When Sc2OS [R-3m, rhombohedral] is calculated with HSE06, the calculated band gap is 0.00 eV.
We ran SevenNet-l3i5 (machine-learned potential) on NbAuAl [P63/mmc] and found that its energy of formation is -0.38 eV per atom.
When AlAsO4 [F-43m, cubic] is calculated with PBEsol+U, the lowest optical phonon at the zone centre (negative if imaginary) is -114.7 cm⁻¹, the mean electronic relative permittivity is 2.130, the long-wavelength refractive index (mean over directions) is 1.459 and the birefringence (extraordinary less ordinary index) is 0.000. When AlAsO4 (trigonal, P3121) is measured, the refractive index is 1.596 (at 589.6 nm).
We ran PBEsol on Nb2WZn [P4/mmm, tetragonal] and found that its calculated band gap is 0.00 eV.
When Li4BaP2 [R-3m] is calculated with HSE06, the calculated band gap is 1.37 eV.
When Mg2BeHgZn2Te6 [C2, monoclinic] is calculated with r2SCAN, the calculated band gap is 1.68 eV.
When Ir2ZnAl [P4/mmm, tetragonal] is calculated with r2SCAN, the lattice constant a is 2.991 Å, the lattice constant c is 6.010 Å, the density is 14.73 g/cm³ and the mean distance to the nearest neighbour is 2.586 Å.
When Mg2Hg4Se5S [Cm, monoclinic] (-0.75% biaxial strain in the (100) plane) is calculated with BEEF-vdW, the volume is 29.3 Å³ per atom.
When AuPd2Sn [P3m1, trigonal] is calculated with PET-OMat-S (machine-learned potential), the shear modulus (Hill average) is 7.92 GPa, the Young's modulus (Hill average) is 23.11 GPa, the elastic constant C11 is 93.91 GPa, the elastic constant C12 is 90.15 GPa, the elastic constant C13 is 112.0 GPa and the elastic constant C33 is 162.6 GPa.
We ran PET-OMat-S (machine-learned potential) on AgCu [P63/mmc] (remark: doubtful: the cell is unstable against strain in DFT) and found that its elastic constant C11 is 75.94 GPa, its elastic constant C12 is 102.9 GPa, its elastic constant C13 is 65.39 GPa, its elastic constant C33 is 131.4 GPa and its elastic constant C44 is 30.59 GPa.
When SrSn2 [P-3m1, trigonal] is calculated with HSE06, the energy of formation is -0.53 eV per atom.
We ran r2SCAN on Co3Ag2Al [C2/m] (remark: doubtful: it includes the strain energy of another functional's geometry) and found that its energy of formation is 0.16 eV per atom.
We ran PET-OMat-S (machine-learned potential) on Sc2Te [I4/mmm, tetragonal] (+3% biaxial strain in the (001) plane) and found that its energy relative to the unstrained cell is 12.93 meV/atom and its mean in-plane stress, positive in tension is 2.748 GPa.
We ran PBEsol on CrB-type CaSi [Cmcm, orthorhombic] and found that its density is 2.453 g/cm³, its mean distance to the nearest neighbour is 2.741 Å, its lattice constant a is 4.477 Å, its lattice constant b is 10.66 Å, its lattice constant c is 3.867 Å and its mean distance from the Si site to its 9 nearest neighbours is 2.943 Å. Measurements on it find a density of 2.386 g/cm³ (X-ray) and a = 4.59, b = 10.795, c = 3.91 Å (diffraction, on the paper's own axes).
We ran EDIP (force field) on 2H-Si (+1.5% biaxial strain in the (0001) plane) and found that its lowest optical phonon at the zone centre (negative if imaginary) is 184.2 cm⁻¹.
When InGeSb [Cm, monoclinic] is calculated with HSE06, the calculated band gap is 0.00 eV.